First-principles data

crystal, space group, theory, cell volume per atom [Å3/atom], experimental value
Ba1 Cd1 H1 Sb1, Pmn21, DFT (r2SCAN), 26.1, -
Ba1 Na2 O5 W1, Imm2, DFT (r2SCAN), 14.2, -
Ag1 Nb1 S2, R-3m, r2SCAN+rVV10, 18.1, -
ordered Na1.5Li1.5ScF6, Ia-3d, DFT (r2SCAN), 12.2, volume 12.52 Å³/atom (diffraction)